Simulation summary

ordered AlSe0.5S0.5 (P-6m2), -3.6% biaxial strain in the (0001) plane / PBE+D3(BJ) / εs: 8
FePt9 (P-6m2) / PBE / formation energy: 0.0 eV/atom
CaPtBi (P-6m2), at 2 GPa / r2SCAN / average volume per atom: 24 Å³ per atom
WHf2SiO8 (Pm), at 1.5 GPa / r2SCAN / average volume per atom: 11 Å³ per atom
Ge2InGaTe5 (P3m1), +2% biaxial strain in the (0001) plane / rev-vdW-DF2 / average volume per atom: 29 Å³ per atom
NaLaRu2O6 (Imm2) / r2SCAN / formation energy: -2.0 eV/atom
Li4Fe3CoO8 (R-3m), -1% uniaxial strain along [0001] / PBEsol / degree of spin polarisation around EF: 0.31 % / largest local magnetic moment (spin contribution): 3.574 μB
Sr2SnNbO6 (P4/mmm) / r2SCAN+rVV10 / formation energy: -2.8 eV/atom
In4PAs3 (Cm) / LAK / formation energy: -0.4 eV/atom
ZB indium phosphide / PBEsol (remark: without LO-TO splitting) / highest optical phonon frequency at Γ: 296 cm-1; vs experiment: highest zone-centre phonon 304 cm⁻¹ (at room temperature, by Raman scattering, on a single crystal)
ScTaV2Re2 (Imm2) / MACE-MPA-0 (machine-learned potential) / formation energy: -0.2 eV/atom
PbSb4Te7 (P-3m1) / HSE03 (remark: doubtful: the step to a band edge, which was taken from another method's bands, may not hold here) / calculated lowest direct band-gap energy E_dir: 0.200 eV
Ti4WC5 (R-3m) / PBEsol / density: 7.256 g/cc / average nearest-neighbor distance ⟨dNN⟩: 2.146 Å / lattice parameter along the a axis: 3.038 Å / cell parameter along the c axis: 37.40 Å / avg. NN distance at the Ti site (6 neighbors): 2.150 Å
beta-Ge3N4 (P63/m), +1.5% uniaxial strain along [0001] / PBE / electron effective mass: 0.21 m_0
Ti5SiN8 (I-4), +2% uniaxial strain along [100], other dimensions held / PBE / average nearest-neighbor distance ⟨dNN⟩: 1.869 Å / shortest Si–neighbor distance in the first coordination shell: 1.786 Å / first-shell Si bond distance (max.): 1.789 Å
CoNiAl2 (P2_1), -1% uniaxial strain along [100] / PET-OMat-S (machine-learned potential) / strain energy: 0.821 meV per atom / axial stress under uniaxial loading (tensile positive): -2.167 GPa